| formula | symmetry | case | method | result | expt. |
|---|---|---|---|---|---|
| La2Ni3Si | P-6m2 | - | DFT (r2SCAN) | theoretical density 6.753 g/cm³; ⟨d_NN⟩ 2.601 Å; lattice constant a 4.068 Å; c 8.269 Å; average distance from the Si site to its 3 nearest neighbors 2.349 Å | - |
| Cu2ZnCoMg2 | C2/m, monoclinic | - | DFT (r2SCAN) | theoretical density 5.926 g/cm³; ⟨d_NN⟩ 2.572 Å; lattice constant a 8.404 Å; cell parameter along the b axis 4.906 Å; c 4.871 Å; angle β between the conventional lattice vectors a and c 123.2 ° | - |
| ScNa3P2O8 | C2/m, monoclinic | - | DFT (r2SCAN) | theoretical density 3.063 g/cm³; ⟨d_NN⟩ 1.730 Å; lattice constant a 8.643 Å; cell parameter along the b axis 5.449 Å; c 6.996 Å; angle β between the conventional lattice vectors a and c 90.63 ° | - |
| ZnNi2Sc3 | P4/mmm, tetragonal | - | DFT (PBEsol) | theoretical density 5.463 g/cm³; ⟨d_NN⟩ 2.733 Å; lattice constant a 3.181 Å; c 9.540 Å; average distance from the Ni site to its 8 nearest neighbors 2.718 Å | - |
| In4BaGeSi2 | P4/mmm, tetragonal | - | DFT (PBEsol) | theoretical density 5.960 g/cm³; ⟨d_NN⟩ 2.834 Å; lattice constant a 4.561 Å; c 9.715 Å; average distance from the In site to its 4 nearest neighbors 2.931 Å | - |
| Al3ZnFeMn | I4/mmm, tetragonal | - | DFT (PBEsol) | theoretical density 5.603 g/cm³; ⟨d_NN⟩ 2.502 Å; lattice constant a 4.151 Å; c 17.69 Å; average distance from the Zn site to its 12 nearest neighbors 2.769 Å | - |
| TiGe3 | I4/mmm, tetragonal | - | DFT (PBEsol) | theoretical density 6.680 g/cm³; ⟨d_NN⟩ 2.695 Å; lattice constant a 3.812 Å; c 9.095 Å; average distance from the Ge site to its 12 nearest neighbors 2.876 Å | - |
| CoRbSe2 | I-4m2, tetragonal | - | DFT (r2SCAN) | theoretical density 4.972 g/cm³; ⟨d_NN⟩ 2.572 Å; lattice constant a 3.987 Å; c 12.70 Å; average distance from the Co site to its 4 nearest neighbors 2.253 Å | - |
| AgAuY2 | Fm-3m, cubic | - | DFT (r2SCAN) | theoretical density 8.591 g/cm³; ⟨d_NN⟩ 3.117 Å; lattice constant a 7.199 Å; average distance from the Au site to its 8 nearest neighbors 3.117 Å | - |
| BSF | R3m, rhombohedral | - | r2SCAN+D3(BJ) | theoretical density 2.535 g/cm³; ⟨d_NN⟩ 1.553 Å; lattice constant a 3.066 Å; average distance from the S site to its 3 nearest neighbors 1.956 Å | - |
| ScSbO4 | P2/c, monoclinic | - | DFT (r2SCAN) | theoretical density 5.476 g/cm³; ⟨d_NN⟩ 1.982 Å; lattice constant a 4.782 Å; cell parameter along the b axis 5.658 Å; c 5.177 Å; angle β between the conventional lattice vectors a and c 92.65 ° | - |
| Au2Cu2Mo | P-3m1, trigonal | - | DFT (r2SCAN) | theoretical density 13.56 g/cm³; ⟨d_NN⟩ 2.703 Å; lattice constant a 2.761 Å; c 11.44 Å; average distance from the Cu site to its 12 nearest neighbors 2.734 Å | - |
| Ga8As7N | P3m1, trigonal | - | DFT (PBEsol) | theoretical density 5.431 g/cm³; ⟨d_NN⟩ 2.288 Å; lattice constant a 7.790 Å; c 6.377 Å; mean bond length at the N site for 4-fold coordination 2.044 Å; mean bond length at the As site for 4-fold coordination 2.447 Å | - |
| ZnNaP | P4/nmm, tetragonal | - | DFT (r2SCAN) | theoretical density 3.572 g/cm³; ⟨d_NN⟩ 2.639 Å; lattice constant a 4.028 Å; c 6.838 Å; average distance from the Zn site to its 4 nearest neighbors 2.482 Å | a = 4.066 Å |
| Al3BP4 | R3m | - | DFT (r2SCAN) | theoretical density 2.432 g/cm³; ⟨d_NN⟩ 2.221 Å; lattice constant a 3.717 Å; c 36.91 Å; average distance from the Al site to its 4 nearest neighbors 2.329 Å | - |
| Ti3S4Te2 | P-3m1, trigonal | - | rVV10 | theoretical density 4.352 g/cm³; ⟨d_NN⟩ 2.523 Å; lattice constant a 3.554 Å; c 18.39 Å; mean first-shell distance ⟨R⟩ for the Ti site 2.442 Å | - |
| Al6InP6As | R3m, rhombohedral | - | hybrid DFT (HSE06) | theoretical density 2.959 g/cm³; ⟨d_NN⟩ 2.385 Å; lattice constant a 3.934 Å; c 67.54 Å; average distance from the In site to its 4 nearest neighbors 2.497 Å | - |
| Cu2ZnSnS4 | I-42m | - | DFT (r2SCAN) | theoretical density 4.603 g/cm³; ⟨d_NN⟩ 2.321 Å; lattice constant a 5.405 Å; c 10.85 Å; shortest Sn–X distance (X any atom) 2.441 Å | density 4.567 g/cm³ (kesterite, powder, X-ray density, X-ray diffraction), a = 5.427, c = 10.848 Å (kesterite, powder, X-ray diffraction) |
| In4NSbPAs | Cm, monoclinic | - | DFT (r2SCAN) | theoretical density 5.741 g/cm³; ⟨d_NN⟩ 2.422 Å; lattice constant a 13.72 Å; cell parameter along the b axis 4.147 Å; c 7.248 Å; angle β between the conventional lattice vectors a and c 100.6 ° | - |
| Sn2Cu2PdAg3 | Amm2, orthorhombic | - | DFT (PBEsol) | theoretical density 10.09 g/cm³; ⟨d_NN⟩ 2.752 Å; lattice constant a 4.593 Å; cell parameter along the b axis 5.737 Å; c 9.927 Å; average distance from the Pd site to its 12 nearest neighbors 2.853 Å | - |
| Pb5SiC2 | R3m, rhombohedral | - | DFT (r2SCAN) | theoretical density 8.790 g/cm³; ⟨d_NN⟩ 2.443 Å; lattice constant a 3.735 Å; c 51.05 Å; mean first-shell distance ⟨R⟩ for the Pb site 2.713 Å | - |
| RhV5Si2 | P-4m2, tetragonal | - | DFT (r2SCAN) | theoretical density 6.740 g/cm³; ⟨d_NN⟩ 2.390 Å; lattice constant a 4.642 Å; c 4.730 Å; average distance from the Si site to its 12 nearest neighbors 2.612 Å | - |
| Ga2SrO4 | P21/m, monoclinic | - | DFT (PBEsol) | theoretical density 5.715 g/cm³; ⟨d_NN⟩ 2.036 Å; lattice constant a 5.802 Å; cell parameter along the b axis 4.021 Å; c 7.395 Å; angle β between the conventional lattice vectors a and c 101.3 ° | - |
| MgZnSe2 | P-4m2 | 1 + 1 superlattice | DFT (r2SCAN) | theoretical density 4.209 g/cm³; ⟨d_NN⟩ 2.493 Å; lattice constant a 4.095 Å; c 5.827 Å; mean bond length at the Zn site for 4-fold coordination 2.472 Å; mean bond length at the Mg site for 4-fold coordination 2.554 Å | - |
| BiSO | I4/mmm | - | DFT (r2SCAN) | theoretical density 7.528 g/cm³; ⟨d_NN⟩ 2.249 Å; lattice constant a 3.929 Å; c 14.69 Å; mean first-shell distance ⟨R⟩ for the S site 2.068 Å | - |
| MgO2 | Pa-3 | -3% biaxial strain in the (001) plane | hybrid DFT (HSE06) | theoretical density 3.453 g/cm³; ⟨d_NN⟩ 1.644 Å; minimum first-shell coordination distance d_min of O 1.452 Å; distance from O to its farthest first-shell neighbor 1.452 Å; ε_zz (z normal to the (001) plane) 1.946 % | unstrained MgO2 (Pa-3): density 3.3 g/cm³ |
| YScO3 | R-3, rhombohedral | - | DFT (r2SCAN) | theoretical density 4.632 g/cm³; ⟨d_NN⟩ 2.112 Å; lattice constant a 5.542 Å; c 14.71 Å; average distance from the Y site to its 6 nearest neighbors 2.286 Å | YScO3 (perovskite, Pnma): density 4.931 g/cm³ (from unit-cell volume) |
| WS2 | R-3m, rhombohedral | - | r2SCAN+rVV10 | theoretical density 7.609 g/cm³; ⟨d_NN⟩ 2.418 Å; lattice constant a 3.202 Å; c 18.28 Å; average distance from the W site to its 6 nearest neighbors 2.418 Å | WS2 (hexagonal, P63/mmc): density 7.5 g/cm³ (298 K) |
| Ga3NP2 | Pmm2, orthorhombic | - | DFT (r2SCAN) | theoretical density 4.663 g/cm³; ⟨d_NN⟩ 2.138 Å; lattice constant a 3.636 Å; cell parameter along the b axis 10.97 Å; c 5.092 Å; average distance from the P site to its 4 nearest neighbors 2.325 Å | - |
| BeNaRb2F6 | Fm-3m, cubic | - | DFT (r2SCAN) | theoretical density 3.874 g/cm³; ⟨d_NN⟩ 2.045 Å; lattice constant a 8.160 Å; average distance from the Be site to its 6 nearest neighbors 1.762 Å | - |
| vacancy-ordered double perovskite HfCs2Cl6 | - | - | DFT (r2SCAN) | theoretical density 3.780 g/cm³; ⟨d_NN⟩ 2.737 Å; lattice constant a 10.49 Å; mean bond length at the Cs site for 12-fold coordination 3.712 Å | density 3.9 g/cm³ (single crystal), a = 10.299 Å (12 K, powder X-ray diffraction) |
| Au4Ag4Se3S | Cm, monoclinic | - | hybrid DFT (HSE06) | theoretical density 7.744 g/cm³; ⟨d_NN⟩ 2.461 Å; lattice constant a 9.339 Å; cell parameter along the b axis 12.02 Å; c 6.505 Å; angle β between the conventional lattice vectors a and c 119.1 ° | - |